First-principles data

When Mo2GaC MAX phase is calculated with revTPSS, the calculated band gap E_g is 0.00 eV. When it is measured, the band gap is 0 eV (a metal, no gap).

We ran TPSS on MgCrO4 (space group #141) (remark: doubtful: it includes the strain energy of another functional's geometry) and found that its formation enthalpy is -2.00 eV/atom. Experimentally, MgCrO4 (phase not stated) has a formation enthalpy of -318.3 kcal/mol.

We ran LDA on Ba7CaPb8O24 (space group #221) and found that its calculated band gap E_g is 0.00 eV.

When Co3Cu3Ni2 (space group #25) is calculated with PBEsol, the formation enthalpy is 0.11 eV/atom.